Computed values

crystal & symmetry & system & theory & result & expt. \\
\hline
Ni2Cr2S5 & No. 12 & - & r2SCAN & mass per unit volume 4.34 g/cm^3; energy relative to the most stable decomposition products 61 meV per atom; cohesive energy (E_coh) 4.19 eV per atom & - \\
MgPt3O6 & No. 65 & - & HSE06 & calculated bandgap 1.35 eV & - \\
ZrTc2 & No. 194 & - & r2SCAN & heat of formation -0.35 eV per atom & - \\
Ti(CN2)2 & No. 60 & - & r2SCAN+D4 & heat of formation -0.46 eV per atom & - \\
NdNi4In & No. 216 & - & r2SCAN & average volume per atom 14.8 Å^3/atom & - \\
NaSbTe2 & No. 166 & - & r2SCAN, of the electrons alone, at long wavelengths & birefringence Δn 1.357; refractive index n 3.770 & - \\
ZrIrSb & F-43m & - & HSE06 & calculated bandgap 2.08 eV & optical gap 1.9 eV (diffuse reflectance) \\
Li2ZnGa & No. 216 & - & r2SCAN+rVV10 & spectral width of the transparent region above the lowest plasmon frequency 0.28 eV; hyperbolic bandwidth 0.00 eV; C*ab 48; L* value 74; a* (+ red, − green) 43; b* color value (+ yellow, − blue) 22 & - \\
Ba2IrPtBr & P-6m2 & - & LDA & average volume per atom 28.8 Å^3/atom & - \\
YbCuAl & No. 189 & - & PBEsol, at 300 K with vibrations & mean atomic volume at T = 300 K from the PBEsol functional with lattice vibrations 18.55 Å^3/atom & - \\
CaIn4I4Br2 & No. 128 & - & r2SCAN+rVV10 & magnetic moment per atom 0.00 μB per atom & - \\
Sr2CdAs2 & No. 36 & - & HSE06 & calculated bandgap 1.20 eV & - \\
Li2TeO4 & C2/m & temperature: 300 & Boltzmann equation in PET-OMAD, on a structure that the potential relaxed and DFT didn't & mean LTC at 300 K (phonon Boltzmann equation, machine-learned force field) 24.06 W m⁻¹ K⁻¹; highest principal lattice thermal conductivity at 300 K from the Peierls–Boltzmann equation with a machine-learned force field 45.72 W m⁻¹ K⁻¹; lattice thermal conductivity along the least conductive direction at 300 K (BTE, machine-learned potential) 8.91 W m⁻¹ K⁻¹; κL anisotropy (max/min) at 300 K from the phonon BTE with an ML potential 5.13; direction-averaged LTC in the isotopically pure limit at 300 K (MLP-based phonon BTE) 24.62 W m⁻¹ K⁻¹; MLIP-BTE average phonon linewidth normalized by frequency at 300 K 1.5 % & - \\
LaLuF6 & P-6 & - & r2SCAN & heat of formation -4.39 eV per atom & - \\
Li2Sb & No. 190 & - & r2SCAN & average volume per atom 19.9 Å^3/atom & volume 19.83 Å³/atom (diffraction) \\
Sr3TeO4Br2 & No. 38 & - & r2SCAN, static, by perturbation theory & maximum static nonlinear optical coefficient d over all directions for parallel polarisations 1.85 pm/V; zero-frequency second-order non-linear optical coefficient d of the powder 1.50 pm/V & - \\